DFT results

A neutral Pt vacancy (site 1 of 4) in Ti2Pt9Ge [P4/mmm] (24-atom cell) was studied in SCAN (remark: doubtful: the average over energy may be far from the value at the Fermi level itself, and can even change the other way), where its DOS within ~0.4 eV of E_F equals 0.486 states/eV per atom.
An Al-on-Zn substitution (site 2 of 2) in tetragonal Bi1 Pd12 Zn3 [#123] (site fraction 1/6) was studied in AM05 (remark: doubtful: it includes the strain energy of another functional's geometry), where its substitutional energy equals -1.3 eV.
A Sb-on-Si substitution (site 3 of 5) in monoclinic C1 Si5 [#10] (site fraction 1/20) was studied in r²SCAN+SOC, where its DOS within ~0.4 eV of E_F equals 0.101 states/eV per atom.
Within DFT-r2SCAN, a Hg-on-Zn substitution in trigonal Au2 Ba3 P4 Zn2 [#164] (site fraction 1/8) is found to have a substitutional energy of 0.7 eV.
A Ni-on-S substitution (site 3 of 3) in monoclinic Hf1 S3 [#11] (16.7% Ni substitution) was studied in HISS+SOC, where its calculated largest E_g near the Fermi energy equals 0.994 eV and its calculated HOMO-LUMO gap equals 0.994 eV. Experimentally, undoped Hf1 S3 (monoclinic P2_1/m, P21/m) has a band gap of 2.45 eV (single crystal, UV-VIS absorption).
MnFe4Co [P3m1] was studied in SevenNet-0 (machine-learned potential), where its stiffness matrix element C44 equals 32.42 GPa, its isotropic Poisson ratio (VRH) equals 0.359, its aggregate compressional wave velocity V_P equals 5.380 km/s, its aggregate shear-wave velocity V_S equals 2.523 km/s and its θ_D from elastic constants equals 376.4 K.
monoclinic Fe3 Li4 Nb1 O12 [#3] was studied in DFT-PBEsol (remark: not the ground state), where its lattice parameter a equals 4.836 Å, its lattice constant b equals 8.083 Å and its lattice parameter c equals 4.848 Å.
Within SevenNet-l3i5 (machine-learned potential), a neutral Sr vacancy (site 1 of 2) in Sr8Sb5Te [I-4] (28-atom cell, from the pure elements) is found to have a defect formation energy of 2.5 eV.
A neutral Au monovacancy (site 2 of 3) in tetragonal Ag1 Au4 Sn3 Sr2 [#115] (relative to the pure elements, supercell of 30 atoms) was studied in DFT-PBEsol, where its defect formation energy equals 0.8 eV.
Within DFT-HSE06, the (001) surface of ScWN3 [P21/m] (7.5 Å film) is found to have a calculated E_gap of 3.2 eV.
rhombohedral Ag1 Cu2 Ga1 Sc4 [#166] was studied in DFT-r2SCAN, where its DOS within ~0.2 eV of E_F equals 0.701 states/eV per atom.
Within AM05, Cd substituting for Au in Y2Au [Pnma] (1 in 8) is found to have a DOS within ~0.4 eV of E_F of 0.864 states/eV per atom.